P₂Pd₃S₈ (No. 164), 2D sheet, 1L nanosheet by r2SCAN+D3(BJ) → calculated energy gap 2.10 eV [measured: P2Pd3S8 (P-3m1): optical gap 2.57 eV (nanostructure, 2 layers, UV-Vis absorption onset)]
Cd₃Mg₃S₈Se₄Zn₆ (No. 8) by DFT (PBE) → calculated energy gap 1.48 eV
NaBaBi (P-62m), (10-10) surface, 22.3 Å film by HSE06@PBE → calculated energy gap 0.80 eV
NbO₄Y (No. 13) by HSE06@PBE → calculated energy gap 5.39 eV [measured: NbO4Y (C2/c): optical gap 4.4 eV (luminescence excitation spectrum)]
(112̄0) GeSi₃ surface (No. 156), film thickness: 7.8 Å, termination: H by PBE0@PBE → calculated energy gap 2.97 eV
SnGe4STe4 (Cm), (010) surface, 6.3 Å film by HSE06@PBE → calculated energy gap 1.03 eV
Al₂GaSb₃ (No. 44) by LAK → calculated energy gap 1.25 eV
Ir, slab model of the (111) surface, ≈11 Å thick, Ir → Ru substitution at the outermost Ir sites by DFT (r2SCAN) → calculated energy gap 0.00 eV
(112̄0) CdMgO₃Zn surface (No. 156), 4.7 Å thick film by DFT (PBE) → calculated energy gap 1.14 eV
Ge₄SiSn₃ (No. 215) by DFT (PBEsol) → calculated energy gap 0.00 eV
BN, 2D sheet by PBE+D4 → calculated energy gap 4.65 eV
(112̄0) BiGaInSb surface (No. 160), 9.1 Å thick film by DFT (PBEsol) → calculated energy gap 0.41 eV